{"formula": "(010)-oriented orthorhombic ordered Sc₀.₆In₀.₂Ga₀.₂N surface", "sg": "Imm2", "case": "6.8 Å film", "xc": "DFT (PBEsol)", "IP [eV]": 4.11}
{"formula": "Ga3SeS2", "sg": "Cm", "case": "sheet, 2 layers", "xc": "HSE06+D3(BJ)", "remark": "doubtful", "IP [eV]": 6.07}
{"formula": "rhombohedral zirconium sulfide (ZrS₂)", "sg": "R-3m", "case": "free-standing 2D crystal, 3 layers", "xc": "vdW-DF3-opt1", "IP [eV]": 6.49, "lab value": "ZrS2 (P-3m1): ionisation energy = 6.9 eV (single crystal, (001) face, photoemission threshold)"}
{"formula": "trigonal lanthanum aluminum tungsten oxide (LaAlWO₆)", "sg": "P312", "case": "(11-20) face, 7.6 Å film", "xc": "DFT (PBEsol)", "IP [eV]": 6.68}
{"formula": "orthorhombic strontium gold phosphide (SrAuP)", "sg": "Immm", "case": "(100) face, 8.6 Å film", "xc": "DFT (PBEsol)", "IP [eV]": 3.64}
{"formula": "FeAsTe", "sg": "P21/c", "case": "(010) surface, 12.1 Å film", "xc": "DFT-LDA", "IP [eV]": 5.08}
{"formula": "molybdenum telluride (MoTe₂)", "case": "Al substituting for Mo (Al_Mo) in a sheet, 1 in 12", "xc": "N12-SX", "remark": "doubtful", "IP [eV]": 5.00}
{"formula": "tetragonal potassium mercury tin selenide (K₂HgSnSe₄)", "sg": "I-42m", "case": "(001) face, 10.4 Å film", "xc": "HISS", "IP [eV]": 6.21}